Calculated properties

At the HSE06 level, Ca<sub>3</sub>MgAs<sub>2</sub>N<sub>6</sub> (space group #1) shows a calculated electronic band gap of 3.83 eV.
At the HSE06 level, Ba<sub>2</sub>SrAl<sub>2</sub>As<sub>4</sub> (space group #12) (same cell size and shape as Ba<sub>2</sub>CaAl<sub>2</sub>As<sub>4</sub>) shows a calculated smallest valence-to-conduction band gap at the same k-point of 0.817 eV.
According to LDA, Te (space group #148) (remark: doubtful: it relaxed to a cell whose proportions differ from the given one's by over 8%) has an average volume per atom of 31.5 Å^3/atom. Measurements on Te (P3121) find a volume of 33.99 Å³/atom (diffraction).
According to r²SCAN+SOC, In4AlGaAs4Sb2 (space group P1) (remark: doubtful: the gap is so narrow that the bands may be crossed or inverted) has a calculated electronic band gap of 0.08 eV.
According to LDA, VCl2 (space group C2/m) (+4.5% shear strain between [010] and [001]) has a net spin moment of 0.00 μB per atom.
According to PBEsol, HfZr<sub>2</sub>Cu (space group #123) (remark: without LO-TO splitting) has an ω<sub>max</sub>(Γ) of 181 1/cm.
At the r2SCAN level, beta′-MoO3 (space group P21/c) (+6.75% shear strain between [010] and [001]) shows an elastic strain energy of 5.656 meV atom⁻¹ and a τ of 1.785 GPa.
According to HSE06, Cu2Ga2Ge (space group P-3m1) (on the lattice of Rh2Ga2Ge) has a N(E) within ~0.2 eV of E<sub>F</sub> of 0.278 states/eV per atom.
According to r2SCAN, GaAl<sub>2</sub>P<sub>2</sub>As (space group #119) (under biaxial strain of +4.5% in the (001) plane) has a cell parameter a of 4.088 Å, a c lattice constant of 15.88 Å, a D<sub>calc</sub> of 3.260 g/cm³, a mean nearest-neighbour (NN) spacing of 2.424 Å, a shortest P nearest-neighbour distance of 2.413 Å and a distance from phosphorus to the furthest atom in its first coordination sphere of 2.424 Å.
According to vdW-DF2, Cs<sub>3</sub>SO<sub>4</sub>Cl (space group #215) (remark: doubtful) has a hole eff. mass (directional harmonic avg.) of 4.088 m_e.
At the r2SCAN level, Au<sub>2</sub>CrO<sub>2</sub> (space group #164) (same cell size and shape as Ag<sub>2</sub>CrO<sub>2</sub>) shows a mean nearest-neighbour (NN) spacing of 2.070 Å and an Au-site bond distance averaged over the first neighbor shell of 2.234 Å.
According to r2SCAN, Hf<sub>3</sub>SnS<sub>8</sub> (space group #3) has a ΔH<sub>f</sub> of -1.38 eV per atom.
At the PBEsol level, Ta<sub>2</sub>NbCN<sub>2</sub> (space group #6) (remark: without LO-TO splitting) shows an ω<sub>max</sub>(Γ) of 740 1/cm.
At the r2SCAN level, CoNi<sub>3</sub>Ga<sub>4</sub>Ge<sub>4</sub> (space group #121) (uniaxial strain ∥ [110]: -1.2%) (remark: without LO-TO splitting) shows an ω<sub>max</sub>(Γ) of 270 1/cm.
According to r2SCAN, Ca2LaNbO6 (space group R3) (at 4 GPa) has a total (electronic + ionic) dielectric constant of 19.4. In the lab, Ca(La0.5Nb0.5)O3 (alloy, perovskite, P21/c) at ambient pressure shows a static permittivity of 23 (ceramic, microwave frequency).
At the PBEsol level, PbO<sub>2</sub> (space group #58) (under 4.5 GPa pressure) shows a cell parameter a of 4.887 Å, a length of lattice vector b of 4.928 Å, a c lattice constant of 3.393 Å, a D<sub>calc</sub> of 9.723 g/cm³, a mean nearest-neighbour (NN) spacing of 2.146 Å and a shortest Pb nearest-neighbour distance of 2.146 Å. When PbO2 (P42/mnm) at ambient pressure is measured, the density is 9.3 g/cm³.
According to PBEsol, InAl<sub>2</sub>P<sub>2</sub>As (space group #156) has a v<sub>t</sub> (polycrystal) of 3.211 km/s and a Debye temperature from elastic constants of 375.7 K.
According to PET-OMAD-S (machine-learned potential), Ba<sub>2</sub>CuSi (space group #160) has a ΔH<sub>f</sub> of -0.30 eV per atom.
According to r2SCAN, BeMg<sub>2</sub>CdTe<sub>4</sub> (space group #8) has a calculated electronic band gap of 2.47 eV.
At the LDA+U level, BaSrZnMoO6 (space group F-43m) shows an electron effective mass m* of 1.36 m_e.
According to PET-MAD-S 1.6+D3(BJ) (machine-learned potential), LaFClI (space group #160) (under biaxial strain of +1.5% in the (0001) plane) (remark: without LO-TO splitting) has an ω<sub>max</sub>(Γ) of 278 1/cm.
According to r²SCAN+D3(BJ), CrSiTe<sub>3</sub> (space group #148) (uniaxial strain ∥ [1-100]: +1.6%) has a maximum local spin moment of 3.326 μ_B, an elastic strain energy of 1.977 meV atom⁻¹ and an axial stress under uniaxial loading (tensile positive) of 1.418 GPa. When unstrained CrSiTe3 (rhombohedral van der Waals layered, R-3) is measured, the ordered moment is 2.8 μB (single crystal, for Cr, 2 K, isothermal magnetization).
At the PET-MAD-S 1.6 (machine-learned potential) level, CsAgZnSe<sub>2</sub> (space group #119) shows a highest zone-center phonon frequency of the computed cell of 176.2 1/cm.
According to PET-OMat-S (machine-learned potential), MgZn<sub>3</sub>S<sub>2</sub>Se<sub>2</sub> (space group #38) has an average volume per atom of 22.6 Å^3/atom.
According to PBEsol, In2Al3As3P2 (space group R3m) (at 4.5 GPa) has a total (electronic + ionic) dielectric constant of 11.9.
At the PET-MAD-S 1.6 (machine-learned potential) level, Ge2SiN4 (space group R3m) shows a ΔH<sub>f</sub> of -0.39 eV per atom.
At the WC level, tetragonal CdO<sub>2</sub>Sr (space group P4/mmm, No. 123) shows a N(E) within ~0.2 eV of E<sub>F</sub> of 0.063 states/eV per atom.
At the PBEsol level, PdCuAsSe (space group #129) shows a calculated electronic band gap of 0.00 eV.
At the TPSS level, AuSn2 (space group Pnnm) (+4.5% biaxial strain in the (010) plane) shows a calculated electronic band gap of 0.00 eV. Experiment gives unstrained AuSn2 (Pbca) a band gap of 0 eV (a metal, no gap).
According to PBEsol, Ca<sub>3</sub>EuSn<sub>8</sub> (space group #164) has an average volume per atom of 29.4 Å^3/atom.
According to HSEsol, Sc<sub>2</sub>YN<sub>3</sub> (space group #71) has a calculated smallest valence-to-conduction band gap at the same k-point of 1.445 eV.
According to vdW-DF-cx, Hf<sub>5</sub>Pd<sub>3</sub> (space group #123) has an average volume per atom of 18.6 Å^3/atom.